Simulation summary

In experiments on ZnTe (F-43m), the longitudinal speed of sound is 3.8 km/s (298 K) and the Debye temperature is 225.3 K (from elastic constants, ultrasonic elastic constants at low temperature). When sphalerite-type ZnTe is calculated with r²SCAN, the longitudinal sound speed in the polycrystalline material is 3.859 km s⁻¹, the vt (polycrystal) is 2.121 km s⁻¹ and the Debye temperature derived from elastic moduli is 230.3 K. In the lab, BAs (F-43m) shows a Debye temperature of 800 K (zincblende). We ran LDA on cubic BAs and found that its longitudinal sound speed in the polycrystalline material is 7.761 km s⁻¹, its vt (polycrystal) is 5.018 km s⁻¹ and its Debye temperature derived from elastic moduli is 693.1 K. Experiment gives LiCl (Fm-3m) a longitudinal speed of sound of 5.256 km/s (rock salt, 295 K, Hill average of single-crystal constants, ultrasonic pulse), a transverse speed of sound of 3.052 km/s (rock salt, 295 K, Hill average of measured single-crystal constants, ultrasonic pulse) and a Debye temperature of 422 K (calorimetric, limit T to 0 K). When B1 LiCl is calculated with LDA, the longitudinal sound speed in the polycrystalline material is 6.010 km s⁻¹, the vt (polycrystal) is 3.619 km s⁻¹ and the Debye temperature derived from elastic moduli is 478.9 K. We ran PET-OMAD-S (machine-learned potential) on InAlGaN3 [Cm, no. 8] and found that its longitudinal sound speed in the polycrystalline material is 6.945 km s⁻¹, its vt (polycrystal) is 3.795 km s⁻¹ and its Debye temperature derived from elastic moduli is 545.7 K. Experimentally, AlP (F-43m) has a Debye temperature of 687 K (300 K). We ran PBE on zinc-blende AlP [F-43m] and found that its longitudinal sound speed in the polycrystalline material is 7.902 km s⁻¹, its vt (polycrystal) is 4.509 km s⁻¹ and its Debye temperature derived from elastic moduli is 540.1 K. We ran PBEsol on antiperovskite Ca3SnO [Pm-3m, no. 221] (remark: doubtful) and found that its longitudinal sound speed in the polycrystalline material is 5.667 km s⁻¹, its vt (polycrystal) is 3.530 km s⁻¹ and its Debye temperature derived from elastic moduli is 414.4 K. When B3PN2 [Cmc21, no. 36] is calculated with MACE-MPA-0 (machine-learned potential), the longitudinal sound speed in the polycrystalline material is 10.50 km s⁻¹, the vt (polycrystal) is 5.887 km s⁻¹ and the Debye temperature derived from elastic moduli is 969.0 K. We ran PET-MAD-S 1.6 (machine-learned potential) on ordered Sn0.625Si0.25Ge0.125 [I-42m, no. 121] and found that its longitudinal sound speed in the polycrystalline material is 4.074 km s⁻¹, its vt (polycrystal) is 2.228 km s⁻¹ and its Debye temperature derived from elastic moduli is 239.1 K. We ran PBE on FeCo2Zn [P4/mmm, no. 123] and found that its longitudinal sound speed in the polycrystalline material is 5.506 km s⁻¹, its vt (polycrystal) is 2.894 km s⁻¹ and its Debye temperature derived from elastic moduli is 424.8 K. We ran PBEsol on Cs2TeBr3Cl3 [Fmm2] and found that its longitudinal sound speed in the polycrystalline material is 2.188 km s⁻¹, its vt (polycrystal) is 1.243 km s⁻¹ and its Debye temperature derived from elastic moduli is 127.3 K. When B8P3N5 [Cm] is calculated with SevenNet-l3i5 (machine-learned potential) (remark: doubtful: it relaxed to a cell whose proportions differ from the given one's by over 8%), the longitudinal sound speed in the polycrystalline material is 11.02 km s⁻¹, the vt (polycrystal) is 6.385 km s⁻¹ and the Debye temperature derived from elastic moduli is 1052 K. When Al2Ga2PAs2Sb [P2] is calculated with GFN1-xTB (tight binding), the longitudinal sound speed in the polycrystalline material is 4.768 km s⁻¹, the vt (polycrystal) is 2.469 km s⁻¹ and the Debye temperature derived from elastic moduli is 287.2 K. Experiment gives SrTiO3 (Pm-3m) a longitudinal speed of sound of 8.029 km/s (perovskite, 298 K, Hill average of single-crystal elastic constants, ultrasonic pulse), a transverse speed of sound of 4.778 km/s (perovskite, cubic, 298 K, Hill average of single-crystal constants, ultrasonic pulse) and a Debye temperature of 689.6 K (perovskite, cubic, 298 K, from elastic constants, Hill average of single-crystal constants, ultrasonic pulse). When cubic SrTiO3 is calculated with PBE, the longitudinal sound speed in the polycrystalline material is 7.971 km s⁻¹, the vt (polycrystal) is 4.677 km s⁻¹ and the Debye temperature derived from elastic moduli is 669.6 K. Experimentally, CsCl (Pm-3m) has a longitudinal speed of sound of 2.839 km/s (CsCl structure, polycrystal, derived from elastic constants and density, VRH average), a transverse speed of sound of 1.586 km/s (CsCl type, 298 K, Hill average from single-crystal constants, ultrasonic pulse) and a Debye temperature of 175 K. When CsCl [Pm-3m] is calculated with LDA, the longitudinal sound speed in the polycrystalline material is 3.129 km s⁻¹, the vt (polycrystal) is 1.781 km s⁻¹ and the Debye temperature derived from elastic moduli is 187.2 K. Experimentally, CdS (P63mc) has a longitudinal speed of sound of 4.5 km/s (300 K) and a Debye temperature of 216 K (calorimetric, low-temperature limit, T = 0; Mn impurity present). Experimentally, CdS (wurtzite, P63mc) has a transverse speed of sound of 1.84 km/s. We ran PBEsol+D3(BJ) on hawleyite (CdS) and found that its longitudinal sound speed in the polycrystalline material is 4.270 km s⁻¹, its vt (polycrystal) is 1.823 km s⁻¹ and its Debye temperature derived from elastic moduli is 212.0 K. We ran GFN1-xTB (tight binding) on Si3Sn2Ge [Cm, no. 8] and found that its longitudinal sound speed in the polycrystalline material is 5.139 km s⁻¹, its vt (polycrystal) is 2.628 km s⁻¹ and its Debye temperature derived from elastic moduli is 297.9 K. When La2MgIn9 [P-3m1, no. 164] is calculated with PBE, the longitudinal sound speed in the polycrystalline material is 3.352 km s⁻¹, the vt (polycrystal) is 1.860 km s⁻¹ and the Debye temperature derived from elastic moduli is 205.6 K. We ran PBEsol on SrLi3 [Fm-3m, no. 225] and found that its longitudinal sound speed in the polycrystalline material is 3.152 km s⁻¹, its vt (polycrystal) is 0.982 km s⁻¹ and its Debye temperature derived from elastic moduli is 107.7 K. We ran PBE on ordered Zn0.5Cd0.5Al2O4 [F-43m, no. 216] and found that its longitudinal sound speed in the polycrystalline material is 7.761 km s⁻¹, its vt (polycrystal) is 4.081 km s⁻¹ and its Debye temperature derived from elastic moduli is 623.5 K. When cubic SrZrO3 [Pm-3m, no. 221] is calculated with SevenNet-l3i5 (machine-learned potential), the longitudinal sound speed in the polycrystalline material is 7.263 km s⁻¹, the vt (polycrystal) is 4.107 km s⁻¹ and the Debye temperature derived from elastic moduli is 554.1 K. Measurements on CsI (CsCl type, Pm-3m) find a longitudinal speed of sound of 2.225 km/s (286 K, Hill average from single-crystal constants, ultrasonic pulse) and a transverse speed of sound of 1.276 km/s (286 K, Hill average of single-crystal elastic constants, ultrasonic pulse). Measurements on CsI (Pm-3m) find a Debye temperature of 115 K (from elastic constants). We ran PBEsol on CsI [Fm-3m, no. 225] and found that its longitudinal sound speed in the polycrystalline material is 2.037 km s⁻¹, its vt (polycrystal) is 1.077 km s⁻¹ and its Debye temperature derived from elastic moduli is 93.74 K. We ran PBEsol on cubic CsPbF3 and found that its longitudinal sound speed in the polycrystalline material is 3.507 km s⁻¹, its vt (polycrystal) is 1.780 km s⁻¹ and its Debye temperature derived from elastic moduli is 212.2 K. When InGa4AlN6 [P3, no. 143] is calculated with PET-OMAD-S (machine-learned potential), the longitudinal sound speed in the polycrystalline material is 7.060 km s⁻¹, the vt (polycrystal) is 3.933 km s⁻¹ and the Debye temperature derived from elastic moduli is 572.3 K. When Al4P2NAs [Pm, no. 6] is calculated with PET-OMat-S (machine-learned potential), the longitudinal sound speed in the polycrystalline material is 7.129 km s⁻¹, the vt (polycrystal) is 3.989 km s⁻¹ and the Debye temperature derived from elastic moduli is 500.2 K. We ran PET-MAD-S 1.6 (machine-learned potential) on ordered Si0.5Sn0.375Ge0.125 [Pm, no. 6] and found that its longitudinal sound speed in the polycrystalline material is 4.923 km s⁻¹, its vt (polycrystal) is 2.756 km s⁻¹ and its Debye temperature derived from elastic moduli is 309.0 K. When Ga4B2Sb5P [P1, no. 1] is calculated with PET-MAD-S 1.6 (machine-learned potential), the longitudinal sound speed in the polycrystalline material is 4.781 km s⁻¹, the vt (polycrystal) is 2.872 km s⁻¹ and the Debye temperature derived from elastic moduli is 331.9 K. We ran LDA on NaLi2Sb [P63mc, no. 186] and found that its longitudinal sound speed in the polycrystalline material is 4.243 km s⁻¹, its vt (polycrystal) is 2.562 km s⁻¹ and its Debye temperature derived from elastic moduli is 303.0 K. We ran PET-MAD-S 1.6 (machine-learned potential) on In2Al5AsSb4P2 [Cm, no. 8] and found that its longitudinal sound speed in the polycrystalline material is 4.742 km s⁻¹, its vt (polycrystal) is 2.651 km s⁻¹ and its Debye temperature derived from elastic moduli is 292.8 K. When K2AgInCl6 [Fm-3m] is calculated with LDA, the longitudinal sound speed in the polycrystalline material is 3.906 km s⁻¹, the vt (polycrystal) is 1.556 km s⁻¹ and the Debye temperature derived from elastic moduli is 176.8 K. We ran MACE-MPA-0+D3(BJ) (machine-learned potential) on In4GaSbAs4 [Imm2] and found that its longitudinal sound speed in the polycrystalline material is 3.905 km s⁻¹, its vt (polycrystal) is 1.970 km s⁻¹ and its Debye temperature derived from elastic moduli is 215.0 K. We ran PBEsol on Ga5AlP2NAs3 [Pm] and found that its longitudinal sound speed in the polycrystalline material is 5.486 km s⁻¹, its vt (polycrystal) is 3.101 km s⁻¹ and its Debye temperature derived from elastic moduli is 380.2 K. When In2AlPAs2 [Imm2, no. 44] is calculated with PBEsol, the longitudinal sound speed in the polycrystalline material is 4.745 km s⁻¹, the vt (polycrystal) is 2.595 km s⁻¹ and the Debye temperature derived from elastic moduli is 293.4 K.